DFT results

zinc-blende CdTe [F-43m], +1.5% biaxial strain in the (001) plane, other dimensions held / SCAN / average electron effective mass 0.07 m0 [expt.: unstrained CdTe (F-43m): electron mass 0.11 m_e (298 K)]
boron arsenide [Fmm2, no. 42] / GFN1-xTB (tight binding) / calculated bandgap 0.0 eV [expt.: BAs (cubic (zinc blende), F-43m): band gap 1.82 eV (single crystal, 300 K, UV-visible absorption)]
LiF [Fm-3m], at 3 GPa / PET-MAD-S 1.6 (machine-learned potential) / atomic volume 8 A^3/atom [expt.: LiF (Fm-3m) at ambient pressure: volume 8.17 Å³/atom (diffraction)]
Ca$_{2}$PBr [R-3m, no. 166] / PBEsol (remark: without LO-TO splitting) / highest optical phonon frequency at Γ 265 cm^-1
Al$_{3}$Pt$_{2}$ [P-3m1, no. 164], +3% biaxial strain in the (0001) plane / r2SCAN / strain energy per atom 27.21 meV atom⁻¹ / ⟨σ$_{∥}$⟩ (tension positive) 8.761 GPa
yttrium hexaboride [Pm-3m, no. 221], +3% biaxial strain in the (001) plane / r2SCAN / D(E) averaged from about 0.2 eV below to about 0.2 eV above E$_{F}$ 0.126 states/eV per atom / strain energy per atom 25.75 meV atom⁻¹ / ⟨σ$_{∥}$⟩ (tension positive) 13.24 GPa
xenotime yttrium orthophosphate [I4$_{1}$/amd, no. 141] / PBEsol / crystallographic density D$_{x}$ 4.292 g/cm³ / average nearest-neighbor distance 1.673 Å / lattice parameter along the a axis 6.883 Å / length of lattice vector c 6.006 Å / average distance from Y to its 8 nearest neighbors 2.332 Å [expt.: density 4.277 g/cm³ (xenotime, X-ray cell), a = 6.885, c = 5.982 Å]
B$_{2}$AsSb [P-4m2, no. 115] / r2SCAN / ΔH$_{f}$ 0.2 eV/atom
CsCl-type AuY / PBEsol (remark: doubtful) / electron-phonon resistivity at 300 K 29 micro-ohm cm
GaSrSiH [P3m1, no. 156], +3.6% biaxial strain in the (0001) plane / r2SCAN / calculated min. direct gap 0.777 eV
O1-lithium titanium disulfide / RPBE / ΔH$_{f}$ -1.4 eV/atom
B11 ZrAg [P4/nmm], at 12 GPa / RPBE / D(E) averaged from about 0.2 eV below to about 0.2 eV above E$_{F}$ 0.537 states/eV per atom / average v$_{F}$ 5.162 10⁵ m/s
sodium hexafluoroantimonate(V) [Fm-3m, no. 225], at 6 GPa / r2SCAN / average electron effective mass 0.83 m0
TaWRuC [P-6m2] / PET-MAD-S 1.6 (machine-learned potential) / ΔH$_{f}$ -0.2 eV/atom
ZnGeN2 [R-3m] / MACE-MPA-0 (machine-learned potential) / atomic volume 10 A^3/atom [expt.: ZnGeN2 (Pna21): volume 11.40 Å³/atom (diffraction)]
NaCl-type barium telluride / PBEsol on HSE06 bands with spin–orbit coupling / electron mobility averaged over all directions at room temperature 55.80 cm² V⁻¹ s⁻¹ / orientation-averaged mobility of holes at room temperature 39.18 cm² V⁻¹ s⁻¹